Simulation summary

HSE06 predicts that orthorhombic Ag2HgSiS4 (Pmn21, #31) has a calculated VBM–CBM gap of 1.68 eV. r2SCAN gives rhombohedral MgAu (R3m, #160) (treated as non-magnetic) a calculated VBM–CBM gap of 0.00 eV. r2SCAN gives rhombohedral LaZrN2 (R-3m, #166) a calculated VBM–CBM gap of 0.00 eV. HSE06 gives monoclinic LiAsSe2 (Cc, #9) a calculated VBM–CBM gap of 1.12 eV. Experiment gives LiAsSe2 (Cc) a band gap of 1.11 eV (powder).